First-principles data

Compound; Space group; Case; Theory; Remark; Result; experiment
LaBi2O4Br; P4/mmm; uniaxial strain ε = -1.6% along [100]; r2SCAN; -; "lattice constant c 9.435 Å; D_calc 7.879 g cm⁻³; average nearest-neighbor distance ⟨d_NN⟩ 2.434 Å; minimum distance from Bi to its nearest neighbors 2.237 Å; maximum first-shell bond length around bismuth 2.259 Å; average lateral strain 0.529 %"; -
ZnTa3B8; P6/mmm; -; HISS+SOC; -; mean density of states in a window of roughly ±0.4 eV centred on E_F 0.198 states/eV per atom; -
Mo2H; I41/amd; -; PBEsol; -; "mean density of states in a window of roughly ±0.4 eV centred on E_F 0.741 states/eV per atom; Hill shear modulus 77.01 GPa; modulus of elasticity (Hill average) 210.3 GPa; elastic constant C11 386.1 GPa; elastic constant C12 219.0 GPa; elastic constant C13 179.1 GPa"; -
Rb2SiH6; Fm-3m; -; PET-OMAD-S (machine-learned potential); -; "longitudinal acoustic velocity (polycrystalline average) 3.373 km/s; transverse elastic wave velocity in the polycrystal 1.925 km/s; Debye temperature from elastic constants 262.8 K"; -
Ta4AlC2As; P-6m2; -; PBEsol; -; "elastic constant C33 331.6 GPa; elastic constant C44 175.8 GPa; Hill-averaged Poisson ratio 0.251; longitudinal acoustic velocity (polycrystalline average) 5.539 km/s; transverse elastic wave velocity in the polycrystal 3.194 km/s; Debye temperature from elastic constants 437.4 K"; -
RuPt; P4/mmm; -; LDA; -; mean density of states in a window of roughly ±0.4 eV centred on E_F 1.264 states/eV per atom; -
Zr5Pt3; P-4m2; -; PET-MAD-S 1.6 (machine-learned potential); -; lowest q = 0 optical phonon frequency ν_opt (minus sign if imaginary) 58.29 cm-1; -
MgHgS2; R-3m; -; WC; -; mean atomic volume 23.8 Å3/atom; -
Be4Si3CN8; C2; uniaxial strain ε = -2.4% along [001]; PBEsol; -; "lowest q = 0 optical phonon frequency ν_opt (minus sign if imaginary) 187.9 cm-1; ⟨ε_∞⟩ 4.593; n_∞ (orientational average) 2.143"; -
BeGeSb2; I-42d; -; PET-OMat-S (machine-learned potential); -; "lowest q = 0 optical phonon frequency ν_opt (minus sign if imaginary) 69.06 cm-1; direction-averaged lattice contribution to the thermal conductivity at 300 K 27.16 W/(m·K); phonon thermal conductivity perpendicular to the c-axis at 300 K 26.94 W/(m·K); κ_L along the c axis at 300 K 27.59 W/(m·K); κ_l,avg (300 K, no isotope scattering) 28.43 W/(m·K)"; -
Cs4TlF5; I4; -; r2SCAN; -; calculated smallest direct gap 5.254 eV; -
ZrPb2S5Se; P3m1; -; r²SCAN+D3(BJ); -; formation enthalpy -0.72 eV atom⁻¹; -
Ag2PbSe2Te; Cmc21; fixed Ag2SnSe2Te cell; r2SCAN; -; "average nearest-neighbor distance ⟨d_NN⟩ 2.637 Å; average of the 4 shortest interatomic distances from the Pb site 2.773 Å"; -
rhombohedral antimony; R-3m; biaxially strained by +1.5% in the (10-10) plane; WC; -; mean density of states in a window of roughly ±0.2 eV centred on E_F 0.082 states/eV per atom; -
NaPtPS4; I4/mcm; -; HSE06; doubtful: it includes the strain energy of another functional's geometry; formation enthalpy -0.68 eV atom⁻¹; -
Pb4CGe3; Amm2; -; r²SCAN+SOC; doubtful; mean density of states in a window of roughly ±0.2 eV centred on E_F 0.308 states/eV per atom; -
SrCuRuGe2; I-4m2; -; r2SCAN; -; "D_calc 6.957 g cm⁻³; average nearest-neighbor distance ⟨d_NN⟩ 2.609 Å; lattice parameter a 4.128 Å; lattice constant c 11.13 Å; average of the 4 shortest interatomic distances from the Cu site 2.444 Å"; -
CaWO4; I41/a; +3.38% shear strain between [110] and [001]; HSE06; without LO-TO splitting; highest Γ-point phonon frequency 949 cm-1; unstrained CaWO4 (I41/a): highest zone-centre phonon = 910 cm⁻¹ (spontaneous Raman)
SiO2 (silicon dioxide); I41/amd; -; HSE06; -; calculated smallest direct gap 9.153 eV; SiO2 (P42/mnm): optical gap = 8.75 eV (single crystal, 290 K, optical absorption threshold)
Co6N; P-31m; -; PBEsol; -; lowest q = 0 optical phonon frequency ν_opt (minus sign if imaginary) 141.4 cm-1; -
Ni2Ag2SnSb; P4mm; -; MACE-MPA-0 (machine-learned potential); -; "elastic constant C44 28.10 GPa; Hill-averaged Poisson ratio 0.381"; -
Mg4HfGeO8; F-43m; -; PBEsol; doubtful; harmonic average of the effective mass of holes over crystal directions 2.808 m_0; -
HfMnGe; P-62m; -; HSE06; -; formation enthalpy -0.57 eV atom⁻¹; -
Ca2Sc2O5; P4/mmm; -; MACE-MPA-0+D3(BJ) (machine-learned potential); doubtful: the cell is unstable against strain in DFT; "elastic constant C11 166.2 GPa; elastic constant C12 199.0 GPa; elastic constant C13 71.62 GPa; elastic constant C33 159.4 GPa; elastic constant C44 29.82 GPa"; -
orthorhombic AgCNS; -; biaxially strained by -2% in the (001) plane; M05-2X; -; calculated energy band gap 6.02 eV; AgCNS (C2/c): band gap = 3.4 eV (powder, nanostructure, diffuse reflectance)
tetragonal AIS; -; +4.5% [100]/[001] shear strain; r²SCAN+D3(BJ); -; calculated smallest direct gap 0.839 eV; unstrained AgInS2 (chalcopyrite, I-42d): band gap = 1.9 eV (direct, at unspecified low temperature, electroreflectance)
TiMo2Al9; Fmmm; -; PBEsol; -; formation enthalpy -0.34 eV atom⁻¹; -
Au4AgIn; C2/m; -; HSE06; -; mean atomic volume 18.2 Å3/atom; -
PdPtAgZn; I4/mmm; -; r2SCAN; without LO-TO splitting; highest Γ-point phonon frequency 217 cm-1; -
SrPbO2; P4mm; -; HSE06; doubtful: it includes the strain energy of another functional's geometry; formation energy referenced to the P4/nmm phases of PbO and SrO 5.862 meV atom⁻¹; -
Cs3SO4Br; P-43m; -; PBEsol; -; electron effective mass m* 0.46 m_0; -
SrGaAlS4; P4/nbm; -; CAM-B3LYP; -; "calculated smallest direct gap 6.918 eV; Hill shear modulus 22.81 GPa; modulus of elasticity (Hill average) 56.67 GPa; elastic constant C11 56.40 GPa; elastic constant C12 22.62 GPa; elastic constant C13 16.21 GPa"; -